Simulation summary

DFT (PBEsol) predicts that GeSi₂N₄ (space group Pm, #6) has a lattice constant a of 7.765 Å, a lattice constant b of 2.977 Å, a lattice constant c of 7.794 Å, a density of 3.918 g/cm³, a mean distance to the nearest neighbour of 1.755 Å and a β of the conventional cell of 119.6 °.
DFT (PBEsol) gives MgV₂O₆ (magnesium metavanadate) (space group C2/m, #12) (uniaxial strain ε = +1.6% along [100]) a lattice constant a of 10.04 Å, a lattice constant b of 3.462 Å, a lattice constant c of 6.973 Å, a density of 3.072 g/cm³, a mean distance to the nearest neighbour of 1.736 Å and a shortest distance from Mg to its first shell of neighbours of 2.028 Å. Experiment gives MgV2O6 (C2/m) a = 9.279, b = 3.502, c = 6.731 Å (powder, X-ray diffraction, on the paper's own axes).
DFT (r2SCAN) gives SrNb₂C₂ (space group P2/m, #10) a lattice constant a of 5.033 Å, a lattice constant b of 3.269 Å, a lattice constant c of 5.804 Å, a density of 5.614 g/cm³, a mean distance to the nearest neighbour of 2.217 Å and a β of the conventional cell of 112.9 °.
DFT (PBE) gives Ni₅Au₂ (space group C2/m, #12) ((001)-plane biaxial strain: -1%) a lattice constant a of 8.294 Å, a lattice constant b of 3.624 Å, a lattice constant c of 6.040 Å, a density of 12.71 g/cm³, a mean distance to the nearest neighbour of 2.571 Å and a shortest distance from Ni to its first shell of neighbours of 2.540 Å.
DFT (PBE) gives Ta₃Nb₄Ru₇ (space group P4mm, #99) a lattice constant a of 3.060 Å, a lattice constant c of 24.01 Å, a density of 11.98 g/cm³, a mean distance to the nearest neighbour of 2.719 Å, a shortest distance from Ru to its first shell of neighbours of 2.666 Å and a longest distance from Ru to its first shell of neighbours of 3.269 Å.
PBE+D3(BJ) predicts that MoSTe (space group P6₃mc, #186) has a lattice constant a of 3.317 Å, a lattice constant c of 12.76 Å, a density of 6.981 g/cm³ and a mean distance to the nearest neighbour of 2.515 Å.
DFT (r2SCAN) gives HfGeO₄ (hafnium germanate) (space group C2/m, #12) (remark: doubtful: two programs disagree under PBEsol) a lattice constant a of 11.99 Å.
DFT (PBE) gives W₆PtPd (space group P4/mmm, #123) a lattice constant a of 3.987 Å, a lattice constant c of 7.970 Å, a density of 18.41 g/cm³ and a mean distance to the nearest neighbour of 2.816 Å.
PBE+D3(BJ) predicts that WMoS4 (space group R3m) (+0.75% biaxial strain in the (0001) plane) has a lattice constant a of 3.178 Å, a lattice constant c of 35.93 Å, a density of 6.467 g/cm³, a mean distance to the nearest neighbour of 2.408 Å, a shortest distance from S to its first shell of neighbours of 2.404 Å and a longest distance from S to its first shell of neighbours of 2.412 Å.
DFT (PBEsol) gives MnFeCoNi (space group Pmm2, #25) a lattice constant a of 2.437 Å, a lattice constant b of 3.474 Å, a lattice constant c of 4.886 Å, a density of 9.168 g/cm³, a mean distance to the nearest neighbour of 2.396 Å and a shortest distance from Co to its first shell of neighbours of 2.409 Å.
DFT (PBE) predicts that CsRbSn2I6 (space group P4/mmm) has a lattice constant a of 6.290 Å, a lattice constant c of 12.58 Å, a density of 4.061 g/cm³ and a mean distance to the nearest neighbour of 3.400 Å.
DFT (r2SCAN) predicts that NaLaHf2O6 (space group I-42m) has a lattice constant a of 5.654 Å, a lattice constant c of 8.240 Å, a density of 7.753 g/cm³, a mean distance to the nearest neighbour of 2.159 Å, a shortest distance from O to its first shell of neighbours of 2.060 Å and a longest distance from O to its first shell of neighbours of 2.066 Å.
DFT (PBE) gives SrCoSi₂ (space group I4/mmm, #139) (under an applied pressure of 4 GPa) a lattice constant a of 3.720 Å, a lattice constant c of 22.34 Å, a density of 4.356 g/cm³, a mean distance to the nearest neighbour of 2.551 Å and a mean distance from the Co site to its 4 nearest neighbours of 2.218 Å.
DFT (r2SCAN) gives In8P7As (space group Cm) a lattice constant a of 14.53 Å, a lattice constant b of 8.386 Å, a lattice constant c of 7.262 Å, a density of 4.819 g/cm³, a mean distance to the nearest neighbour of 2.560 Å and a β of the conventional cell of 109.5 °.
PBE+D3(BJ) gives Ta₂WS₆ (space group Cm, #8) ((001)-plane biaxial strain: +2.25%) a lattice constant a of 5.768 Å, a lattice constant b of 9.991 Å, a lattice constant c of 6.189 Å, a density of 7.231 g/cm³, a mean distance to the nearest neighbour of 2.443 Å and a shortest distance from W to its first shell of neighbours of 2.432 Å.
DFT (PBEsol) gives forsterite (magnesium orthosilicate) a lattice constant a of 10.19 Å, a lattice constant b of 5.980 Å, a lattice constant c of 4.763 Å, a density of 3.219 g/cm³, a mean distance to the nearest neighbour of 1.763 Å and a shortest distance from Mg to another atom of 2.044 Å. Experimentally, Mg2SiO4 (Pnma) has a = 10.198, b = 5.983, c = 4.753 Å (neutron powder diffraction, on the paper's own axes) and a density of 3.22 g/cm³ (olivine).
DFT (PBE) gives TaNbO5 (space group Cmcm) a lattice constant a of 7.462 Å, a lattice constant b of 9.632 Å, a lattice constant c of 7.466 Å, a density of 4.380 g/cm³, a mean distance to the nearest neighbour of 1.916 Å and a shortest distance from Ta to its first shell of neighbours of 1.893 Å.
DFT (PBE) gives KLaTi2O6 (space group Amm2) (-1% uniaxial strain along [001]) a lattice constant a of 7.888 Å, a lattice constant b of 5.584 Å, a lattice constant c of 5.549 Å, a density of 5.024 g/cm³, a mean distance to the nearest neighbour of 2.074 Å and a shortest distance from Ti to its first shell of neighbours of 1.906 Å.
DFT (r2SCAN) gives ordered Mg₀.₅Hg₀.₅S (space group R3m, #160) a lattice constant a of 4.107 Å, a lattice constant c of 19.95 Å, a density of 4.939 g/cm³, a mean distance to the nearest neighbour of 2.479 Å, a shortest distance from Hg to its first shell of neighbours of 2.554 Å and a longest distance from Hg to its first shell of neighbours of 2.563 Å.
PBE+U gives TlMn₇O₁₂ (space group Im-3, #204) a lattice constant a of 7.548 Å.
DFT (PBEsol) gives Hf₂MoCN₂ (space group P3m1, #156) ((0001)-plane biaxial strain: -0.5%) a lattice constant a of 3.156 Å, a lattice constant c of 7.692 Å, a density of 12.34 g/cm³, a mean distance to the nearest neighbour of 2.179 Å, a shortest distance from N to its first shell of neighbours of 2.150 Å and a longest distance from N to its first shell of neighbours of 2.307 Å.
DFT (PBEsol) gives CaCeCo₂O₆ (space group R32, #155) (under an applied pressure of 2 GPa) a lattice constant a of 5.318 Å, a lattice constant c of 12.31 Å, a density of 6.511 g/cm³, a mean distance to the nearest neighbour of 1.962 Å and a mean distance from the Co site to its 6 nearest neighbours of 1.895 Å.
DFT (PBEsol) gives a two-dimensional crystal of BiSbI₆ a lattice constant a of 7.504 Å, a mean distance to the nearest neighbour of 3.022 Å and a height between the outermost atoms of 3.572 Å.
DFT (PBE) predicts that ordered In₀.₇₅Ga₀.₂₅N (space group P3m1, #156) ((0001)-plane biaxial strain: -1%) has a lattice constant a of 3.458 Å, a lattice constant c of 11.44 Å, a density of 6.589 g/cm³, a mean distance to the nearest neighbour of 2.089 Å, a shortest distance from N to its first shell of neighbours of 1.949 Å and a longest distance from N to its first shell of neighbours of 2.201 Å.
DFT (r2SCAN) gives Zn2SeTe (space group Pm) (-1.5% biaxial strain in the (001) plane) a lattice constant a of 7.096 Å, a lattice constant b of 4.111 Å, a lattice constant c of 10.28 Å, a density of 5.606 g/cm³, a mean distance to the nearest neighbour of 2.487 Å and a shortest distance from Te to its first shell of neighbours of 2.591 Å.
DFT (PBEsol) predicts that GeC₃ (space group Imm2, #44) has a lattice constant a of 2.828 Å, a lattice constant b of 9.652 Å, a lattice constant c of 5.037 Å, a density of 5.249 g/cm³ and a mean distance to the nearest neighbour of 1.634 Å.
DFT (PBEsol) predicts that ordered Zr₀.₅Hf₀.₅O₂ (space group P4/mmm, #123) has a lattice constant a of 3.574 Å, a lattice constant c of 5.054 Å, a density of 8.585 g/cm³, a mean distance to the nearest neighbour of 2.186 Å, a shortest distance from Zr to its first shell of neighbours of 2.192 Å and a longest distance from Zr to its first shell of neighbours of 2.192 Å.
DFT (PBE) gives CoNiCu (space group P3m1) a lattice constant a of 2.507 Å, a lattice constant c of 6.214 Å, a density of 8.894 g/cm³ and a mean distance to the nearest neighbour of 2.475 Å.
DFT (PBEsol) predicts that CdHgZn2S4 (space group Cm) (-3% biaxial strain in the (100) plane) has a lattice constant a of 13.57 Å, a lattice constant b of 3.831 Å, a lattice constant c of 6.626 Å, a density of 5.589 g/cm³, a mean distance to the nearest neighbour of 2.350 Å and a shortest distance from Hg to its first shell of neighbours of 2.477 Å.
DFT (PBEsol) predicts that Ta2O5 (space group Cmmm) (at 5 GPa) has a lattice constant a of 3.817 Å, a lattice constant b of 12.92 Å, a lattice constant c of 3.843 Å, a density of 7.744 g/cm³, a mean distance to the nearest neighbour of 1.923 Å and a shortest distance from O to its first shell of neighbours of 1.890 Å. As measured, Ta2O5 (phase not stated) at ambient pressure has a density of 8.2 g/cm³ (given as specific gravity).
DFT (PBE) predicts that HfZrNb2O8 (space group P2/m) (+1.5% uniaxial strain along [010]) has a lattice constant a of 6.151 Å, a lattice constant b of 3.622 Å, a lattice constant c of 6.165 Å, a density of 7.498 g/cm³, a mean distance to the nearest neighbour of 2.166 Å and a shortest distance from Nb to its first shell of neighbours of 2.158 Å.
DFT (PBEsol) gives InGa₂N₃ (space group Cmc2₁, #36) a lattice constant a of 9.905 Å, a lattice constant b of 5.713 Å, a lattice constant c of 5.335 Å, a density of 6.519 g/cm³ and a mean distance to the nearest neighbour of 1.982 Å.